Simulation summary

Formula & Symmetry & Theory & Modulus of rigidity (G) [GPa] & Young's modulus [GPa] & Poisson's ratio σ & Calculated density [g/cm3] & Modulus of hydrostatic compression [GPa] & Universal anisotropy index (5G_V/G_R + K_V/K_R − 6) & experimental value \\
\hline
MgCuAl2 & Cmcm & r²SCAN & 53.0 & 132 & 0.25 & 3.63 & 87.2 & 0.40 & - \\
C17H12FNO & P-1 & r2SCAN+rVV10 & 5.8 & 15.0 & 0.30 & 1.46 & 11.5 & 2.9 & - \\
Tm2Co3Ga9 & Cmcm & r²SCAN & 76.9 & 192 & 0.25 & 8.97 & 125 & 0.08 & - \\
filled skutterudite LaOs4P12 & Im-3 & r²SCAN & 121 & 298 & 0.23 & 7.91 & 186 & 0.00 & bulk modulus = 190 GPa (powder, high-pressure synchrotron XRD) \\
TaGeSi & P4/nmm & r²SCAN & 121 & 294 & 0.21 & 9.71 & 169 & 0.50 & - \\
Sr2Bi2Ti2OF2 & I4/mmm & r²SCAN & 39.7 & 99.7 & 0.25 & 6.72 & 64.6 & 0.43 & - \\
LaMn2P2 (lanthanum manganese phosphide) & I4/mmm & r²SCAN & 39.9 & 102 & 0.28 & 5.57 & 77.7 & 0.36 & - \\
CsSbCl6 & C2/c & r2SCAN+rVV10 & 7.8 & 19.7 & 0.26 & 3.36 & 13.7 & 0.34 & - \\
Sc2HfIr3 & P4/mmm & r²SCAN & 81.4 & 212 & 0.30 & 13.8 & 181 & 0.12 & - \\
C20H20Br4I2N4 & P-1 & r2SCAN+rVV10 & 5.1 & 13.6 & 0.33 & 2.50 & 12.5 & 8.2 & - \\
ZnTaO3 (zinc tantalum oxide) & P-1 & r²SCAN & 48.5 & 132 & 0.36 & 7.14 & 158 & 2.4 & - \\
La-Ag-In compound La3Ag2In & P-3m1 & r²SCAN & 15.0 & 40.9 & 0.37 & 7.13 & 51.4 & 1.7 & - \\
MoFeRh2 & I4/mmm & r²SCAN & 119 & 307 & 0.29 & 10.8 & 248 & 0.96 & - \\
MgScRhO4 (magnesium scandium rhodium oxide) & Imma & r²SCAN & 59.3 & 159 & 0.34 & 4.92 & 164 & 0.52 & - \\
CuMg5O6 & C2/m & r²SCAN & 110 & 271 & 0.23 & 4.16 & 164 & 0.43 & - \\
Sr-Ir-Zn-Ga compound SrIrZnGa2 & P4/mmm & r²SCAN & 31.3 & 83.7 & 0.34 & 7.27 & 84.9 & 9.9 & - \\
Nb2CrCo3 & R-3m & r²SCAN & 80.3 & 210 & 0.31 & 8.72 & 180 & 0.25 & - \\
La6Mg23As (lanthanum magnesium arsenide) & Fm-3m & r²SCAN & 22.7 & 57.3 & 0.26 & 3.10 & 40.6 & 0.91 & - \\
Sr2YWO6 (strontium yttrium tungsten oxide) & P21/c & r2SCAN+U & 66.0 & 172 & 0.30 & 6.47 & 143 & 0.27 & - \\
Ba2Sr2BiSbO & I4mm & r2SCAN+rVV10 & 26.3 & 64.9 & 0.23 & 5.69 & 40.4 & 0.37 & - \\
BaCuAs (barium copper arsenide) & P63/mmc & r2SCAN+rVV10 & 39.1 & 96.5 & 0.23 & 6.18 & 59.9 & 0.08 & - \\
VMnB2 (vanadium manganese boride) & Amm2 & r²SCAN & 208 & 480 & 0.15 & 6.02 & 230 & 0.09 & - \\
Sc2HfTiP4 & P2/m & r²SCAN & 80.1 & 197 & 0.23 & 5.18 & 122 & 0.63 & - \\
FeSi2 & C2/m & r²SCAN & 110 & 274 & 0.24 & 5.15 & 170 & 0.89 & FeSi2 (Cmce): Young's modulus = 205 GPa, density = 4.74 g/cm³, bulk modulus = 243.5 GPa \\
HfZr2Se6 (hafnium zirconium selenide) & P-31m & r2SCAN+rVV10 & 24.2 & 58.9 & 0.22 & 6.04 & 28.7 & 3.4 & - \\
Sc3RhAl3Ge2 & P-62m & r²SCAN & 82.8 & 200 & 0.21 & 4.94 & 113 & 0.16 & - \\
Ca-Zn compound CaZn3 & Pnma & r²SCAN & 27.1 & 69.9 & 0.29 & 5.22 & 55.2 & 0.56 & - \\
La-Ir-Al compound LaIr3Al2 & P6/mmm & r²SCAN & 90.3 & 232 & 0.28 & 12.1 & 178 & 0.11 & - \\
Mg-Pd-Pt-Ga compound Mg3PdPt2Ga3 & P-62m & r²SCAN & 36.4 & 97.3 & 0.34 & 8.80 & 84.1 & 3.3 & - \\
BaAg2GeSe2S2 & C2 & r2SCAN+rVV10 & 17.3 & 45.6 & 0.32 & 5.41 & 38.7 & 0.70 & - \\
sarcopside Fe3(PO4)2 & P21/c & r2SCAN+U & 43.2 & 113 & 0.31 & 3.91 & 94.3 & 0.63 & density = 3.94 g/cm³ (sarcopside, calculated from X-ray cell) \\
La3Y2Ga3O12 (lanthanum yttrium gallium oxide) & Ia-3d & r²SCAN & 63.4 & 165 & 0.30 & 5.85 & 141 & 0.10 & - \\